Simulation summary

SnGe₂S₄Te₂ in Cm
functional: HSE06
calculated bandgap: 0.00 eV

LaTi₇O₁₂ in Im3̄, in the LaMn₇O₁₂ lattice
functional: HSE06
calculated bandgap: 0.00 eV

B3P2As in Pmm2, at 8 GPa
functional: GFN1-xTB (tight binding)
calculated bandgap: 1.68 eV

VFe₆Ni₇ in P4/mmm, external pressure of 1.5 GPa
functional: PBEsol
calculated bandgap: 0.00 eV

Sr₄MgZn₃ in P4/mmm
functional: HSE06
calculated bandgap: 0.00 eV

C30H10F6N2O4S2 in P21/c, at 2 GPa
functional: HSE06+D3(BJ)
calculated bandgap: 1.38 eV

fcc elemental ruthenium
functional: rSCAN
calculated bandgap: 0.00 eV
lab value: Ru (P63/mmc): band gap = 0 eV (a metal, no gap)

C12H6S6 in C2/c
functional: HSE06+D3(BJ)
calculated bandgap: 1.75 eV

Rb2AgLaCl6 in Fm-3m
functional: HSE06@PBE
calculated bandgap: 4.88 eV

CoPt₃Ni₄ in C2/m
functional: PBEsol+DMFT
calculated bandgap: 0.00 eV

WPt₇ in I4/mmm
functional: LDA
calculated bandgap: 0.00 eV

ScIn₃C₃ in P6₃/mmc, in the ScGa₃C₃ lattice
functional: GW (G0W0@HSE06)
calculated bandgap: 1.39 eV

YAlTa₂O₈ in P2
functional: HSE06
calculated bandgap: 5.28 eV

9R-barium ruthenium trioxide, +2% (0001) biaxial strain, out-of-plane dimension fixed
functional: r²SCAN
calculated bandgap: 0.00 eV

AsS₂ in P2₁
functional: HSE06+D3(BJ)
calculated bandgap: 1.85 eV

C₂H₈N₄O₃ in P2₁/c, external pressure of 0.5 GPa
functional: r²SCAN+D3(BJ)
calculated bandgap: 5.81 eV

InGaTe₂ in I222
functional: HSE06
calculated bandgap: 0.48 eV

InAl₅P₃Sb₃ in P3m1, (0001) biaxial strain, ε = +1.6%
functional: PBEsol
calculated bandgap: 0.00 eV

TaPt in Pm3̄m, in the TaCo lattice
functional: HSE06
calculated bandgap: 0.00 eV
lab value: unstrained TaPt (phase not stated): band gap = 0 eV (a metal, no gap)

BeCd₅Te₆ in P3m1
functional: revTPSS
calculated bandgap: 1.06 eV

CoPd₂PtGe₈ in C2
functional: HSE06
calculated bandgap: 0.00 eV

Ge₆S₂SeTe₃ in C2/m
functional: GW (G0W0@HSE06)
calculated bandgap: 0.30 eV

Mg₂Ni₂Al in Immm
functional: LDA
calculated bandgap: 0.00 eV

C4H8N10O8 in P-1, -1.5% biaxial strain in the (001) plane
functional: DD-r²SCANH
calculated bandgap: 5.29 eV

Ga₈Te₅Se₃ in Pm, Pm ordered phase, 19% dissimilar pairs
functional: PBEsol+D3(BJ)
calculated bandgap: 0.53 eV

Ge₅SSe₂Te₂ in R3̄m, external pressure of 3 GPa
functional: PBEsol
calculated bandgap: 0.00 eV

CoIn₆ in P4/mmm, uniaxial strain ε = -2% along [100]
functional: PBEsol
calculated bandgap: 0.00 eV

Al₂SSe₂ in P3̄m1
functional: HSE03
calculated bandgap: 1.03 eV

C₄H₉NO₂Se in P1̄, uniaxial strain ε = +0.5% along [010]
functional: HSE06+D3(BJ)
calculated bandgap: 5.11 eV

Au₃AsSe₄ in P4̄3m
functional: HSE06
calculated bandgap: 0.00 eV

BiScOS2 in P4/nmm
functional: r²SCAN
calculated bandgap: 0.31 eV

CaCoNiGa2 in P42/mmc, on the lattice of CaCoNiSi2
functional: HSE12
calculated bandgap: 0.00 eV